Simulation summary

ordered ZrS0.5Se1.5, two-dimensional structure
functional: HSE06 hybrid DFT
ionization potential (IP): 6.09 eV

In2NP in P-4m2, fixed In2NAs cell
functional: MACE-MPA-0 (machine-learned potential)
lowest zone-center optical phonon frequency (negative if imaginary): 79.66 1/cm

CdPbSeTe in R3m, 1.5 GPa
functional: DFT (PBEsol)
volume per atom: 26.7 Å³/atom

ScGdTe2 in R-3m, [1-100] axis strained uniaxially by -1.6%
functional: DFT (PBEsol)
volume per atom: 26.6 Å³/atom

MoWSSe3 in P3m1, sheared by +3% between the [1-100] and [11-20] axes
functional: GW (G0W0@LDA)
remark: doubtful
computed Eg: 0.71 eV

Mo4SSeTe6 in Pm, +0.5% uniaxial strain along [010]
functional: PBE+D3(BJ)
computed Eg^dir: 0.705 eV

TaSiAs in P4/nmm
functional: DFT (PBE)
volume per atom: 16.3 Å³/atom
observed: volume 16.03 Å³/atom (diffraction)

CuGe2 in I4/mmm
functional: PET-OMat-S (machine-learned potential)
formation enthalpy: 0.27 eV per atom

FeCoCTe in Pmn2_1
functional: revPBE
density of states within about 0.2 eV of the Fermi energy: 0.590 states/eV per atom

TeMoO6 in P4/mbm
functional: HSE06 hybrid DFT
computed Eg^dir: 1.446 eV

HfGeO4 in Cmmm, fixed HfSiO4 cell
functional: DFT-LDA
computed Eg: 1.86 eV

PtTiS2Se2 in C2/m
functional: optB88-vdW
remark: doubtful
density of states within about 0.2 eV of the Fermi energy: 0.191 states/eV per atom

α-AlLiO2, [0001] axis strained uniaxially by +1%
functional: r²SCAN+D3(BJ)
computed Eg^dir: 7.810 eV

Nb4Ta3N7 in I4/mmm, I4/mmm ordering, 57% unlike pairs
functional: PET-OMat-S (machine-learned potential)
lowest zone-center optical phonon frequency (negative if imaginary): 43.72 1/cm

ordered AlP0.25As0.75 in R3m
functional: GFN1-xTB (tight binding)
isotropic shear modulus μ (Hill approximation): 30.14 GPa
modulus of elasticity (Hill average): 78.76 GPa
C11: 115.8 GPa
C12: 47.82 GPa
C13: 39.87 GPa
C33: 123.7 GPa

IrSi in Pm-3m
functional: SevenNet-0 (machine-learned potential)
volume per atom: 13.4 Å³/atom
observed: IrSi (Pnma): volume 13.99 Å³/atom (diffraction)

MoTaSe2Te2 in P3m1
functional: DFT-LDA
density of states within about 0.2 eV of the Fermi energy: 0.553 states/eV per atom

MoVAuC2 in Pnnm
functional: DFT (PBE)
volume per atom: 11.6 Å³/atom

PtNiCu2 in C2/m, at 1.5 GPa
functional: DFT (PBE)
a-axis length: 8.647 Å
unit cell dimension b: 2.668 Å
c: 4.453 Å
density ρ: 12.56 g/cm^3
⟨dNN⟩: 2.554 Å
minimum first-shell distance around Ni: 2.560 Å

AuAg3 in Cmmm, +2.4% shear strain between [010] and [100]
functional: DFT (PBEsol)
density of states within about 0.2 eV of the Fermi energy: 0.276 states/eV per atom

NiPd in P-6m2
functional: SCAN
remark: doubtful: the cells may be in different spin or electronic states, so their differences needn't come from the stated change
density of states within about 0.2 eV of the Fermi energy: 1.143 states/eV per atom
average electron speed at the Fermi level: 2.760 10⁵ m/s
spin polarization P close to the Fermi level: -77.37 %
max. atomic spin moment ms: 0.975 μ_B

V2AlSn2 in Cmce
functional: DFT (PBE)
net spin moment: 0.00 μB/atom

Al2In2Cr2Lu5 in Pbam
functional: DFT (PBE)
volume per atom: 22.4 Å³/atom

Co6NbTi in P4/mmm
functional: SevenNet-l3i5 (machine-learned potential)
lowest zone-center optical phonon frequency (negative if imaginary): 111.0 1/cm

NiPtGe in P6_3/mmc
functional: SevenNet-l3i5 (machine-learned potential)
B0: 182 GPa

Cd2BeS2Se in P3m1
functional: PET-OMat-S (machine-learned potential)
lowest zone-center optical phonon frequency (negative if imaginary): 38.66 1/cm

GaB5N3P3 in P3m1, 4.5 GPa
functional: GFN1-xTB (tight binding)
volume per atom: 9.8 Å³/atom

Ba2BiTaO6 in C2/m, -1% biaxial strain in the (100) plane
functional: DFT (PBEsol)
volume per atom: 15.5 Å³/atom

PbGeF8 in C2/m
functional: DFT-LDA
electron band mass: 0.72 m₀

GaSc2AlN4 in C2/m
functional: PET-OMAD-S (machine-learned potential)
lowest zone-center optical phonon frequency (negative if imaginary): 155.1 1/cm

Cd3Ga8 in Immm
functional: PET-OMat-S (machine-learned potential)
lowest zone-center optical phonon frequency (negative if imaginary): -51.76 1/cm

anti-NiAs-type NbN, P63/mmc starting geometry (form 2)
functional: MS2
density of states within about 0.2 eV of the Fermi energy: 0.194 states/eV per atom
average electron speed at the Fermi level: 4.365 10⁵ m/s